PBE predicts that zirconium triiodide (space group Pmmn) has an energy of formation of -0.98 eV per atom. Experimentally, ZrI3 (phase not stated) has a formation enthalpy of -397.48 kJ/mol (298 K). r2SCAN+rVV10 predicts that Heusler SnHfRu₂ has a lattice constant a of 6.383 Å. revPBE+D3 gives cesium sulfate (space group Pnma) a lattice constant a of 8.425 Å, a lattice constant b of 6.352 Å and a lattice constant c of 11.162 Å. Measurements on it find a = 8.239, b = 6.256, c = 10.937 Å (diffraction, on the paper's own axes). r2SCANh predicts that MoNa₃O₄Cl (space group P4/nmm) has a calculated band gap of 5.75 eV. r2SCAN gives Sn₂RbBr₅ (space group I4/mcm) a volume of 33.9 Å³ per atom. G0W0 and the Bethe-Salpeter equation, for the lowest exciton, which may be dark or indirect gives rubidium tetrachloroaurate (space group C2/c) (after r2SCAN+rVV10 structural relaxation) a calculated optical gap of 2.42 eV. As measured, it has an optical gap of 2.37 eV (layered ABX4 type, monoclinic, powder absorption spectroscopy). LAK predicts that DyCuGe (space group P63mc) has a volume of 19.4 Å³ per atom. RPBE, Reuss's bound, as under hydrostatic pressure gives antigorite m = 17 (Mg₄₈Si₃₄O₁₄₇H₆₂) a bulk modulus of 34 GPa. LDA predicts that monoclinic gallium(III) sulfide (space group Cc) (remark: the highest polar mode's) has a TO phonon at Γ of 398 cm⁻¹. As measured, Ga2S3 (γ, F-43m) has a zone-centre TO phonon of 9.45 THz (298 K, infrared reflectivity). PBE0 predicts that strontium magnesium fluoride (space group P2₁) has a volume of 13.4 Å³ per atom. Experiment gives it a volume of 13.31 Å³/atom (298 K, diffraction). SCAN gives Cr₅Si₃ (space group I4/mcm) a spin moment of Cr of 2.21 μB and a spin moment of Si of 0.00 μB. revPBE predicts that orthorhombic arsenic pentoxide has a volume of 13.1 Å³ per atom. In experiments on it, the volume is 12.07 Å³/atom (diffraction). MS2 gives barium manganese arsenide (space group I4/mmm) (remark: in its own antiferromagnetic order) a net moment of 0.00 μB per atom. vdW-DF3-opt2 gives wulfenite (lead molybdate) (space group I4₁/a) a lattice constant a of 5.455 Å and a lattice constant c of 12.083 Å. Experimentally, it has a = 5.435, c = 12.11 Å (wulfenite). rVV10 predicts that rock-salt vanadium monoxide (remark: in its own antiferromagnetic order) has a net moment of 0.00 μB per atom. r2SCANh gives Mn₂BiO₅ (space group Pbam) an energy of formation of -1.82 eV per atom. r2SCAN+D4 predicts that rock-salt LaS (space group Fm-3m) has a bulk modulus of 87 GPa. As measured, it has a bulk modulus of 89 GPa. r2SCAN+D3 predicts that α-BeCl2 (space group Ibam) has a calculated band gap of 7.06 eV. rev-vdW-DF2 gives AlB2-type scandium diboride (space group P6/mmm) an elastic constant C33 of 379 GPa, an elastic constant C44 of 188 GPa and an elastic constant C66 of 225 GPa. RPBE predicts that cubic strontium titanate (space group Pm-3m) (remark: without LO-TO splitting) has a top optical phonon of 490 cm⁻¹. Experimentally, SrTiO3 (Pm-3m) has a highest zone-centre phonon of 546.1 cm⁻¹ (cubic perovskite, single crystal, 300 K, FTIR reflectivity). optB88-vdW predicts that 1T-chromium ditelluride has a net moment of 0.82 μB per atom. In experiments on it, the saturation moment per atom is 0.5667 μB. r2SCANh predicts that La3LuSe6 (space group Pnnm) has a calculated least direct gap of 1.23 eV. Measurements on it find a band gap of 1.26 eV (powder, diffuse reflectance). HSE06+D3 gives monoclinic lithium carbonate a calculated band gap of 7.27 eV. In experiments on Li2CO3 (C2/c), the optical gap is 7.5 eV (roughly, between 7.1 and 7.6 eV by the onset's assumed shape, at 295 K, by reflection electron energy loss spectroscopy). MS2 gives geikielite (magnesium titanate) a volume of 10.2 Å³ per atom. In the lab, it shows a volume of 10.25 Å³/atom (diffraction). RPBE predicts that germanium has an elastic constant C33 of 98.0 GPa, an elastic constant C44 of 53.4 GPa and an elastic constant C66 of 53.4 GPa. Experimentally, it has a C44 of 67 GPa (single crystal, 293 K, ultrasonic). vdW-DF2 predicts that HgBaSe₂ (space group Pmc2₁) has an energy of formation of -1.15 eV per atom. r2SCAN+D4 gives fluorite CdF2 (space group Fm-3m) a longitudinal speed of sound of 5.02 km/s, a transverse speed of sound of 2.34 km/s and a Debye temperature of 329 K. In the lab, CdF2 (Fm-3m) shows a longitudinal speed of sound of 4.829 km/s (fluorite, 295 K, Hill average of single-crystal constants, ultrasonic pulse), a transverse speed of sound of 2.26 km/s (fluorite, 295 K, Hill average of single-crystal constants, ultrasonic pulse) and a Debye temperature of 328 K. revTPSS predicts that L12 Ni₃Fe has a volume of 10.6 Å³ per atom. Measurements on Ni3Fe (Pm-3m) find a volume of 11.14 Å³/atom (diffraction). B3LYP predicts that wolframite-type iron tungstate has a calculated least direct gap of 2.77 eV. B3LYP predicts that tetragonal zircon BiVO4 (space group I41/amd) has a calculated band gap of 4.32 eV. r2SCAN+D4 predicts that rock-salt lead telluride has a highest phonon at Γ with LO-TO splitting of 117 cm⁻¹ and a LO phonon at Γ of 117 cm⁻¹. In experiments on it, the zone-centre LO phonon is 110 cm⁻¹. revTPSS gives Co2MnGe (space group Fm-3m) a volume of 11.3 Å³ per atom.